DFT results

1. In3GaAlN5 [R3m], -1.5% biaxial strain in the (10-10) plane: r²SCAN lattice constant c 41.10 Å, density 6.319 g/cm³, mean distance to the nearest neighbour 1.993 Å, shortest distance from Ga to its first shell of neighbours 1.905 Å, longest distance from Ga to its first shell of neighbours 2.041 Å, strain normal to the (10-10) plane 1.280 %
2. orthorhombic NiGe [Pnma]: optPBE-vdW volume 13.9 Å³ per atom [measured: volume = 13.40 Å³/atom (diffraction)]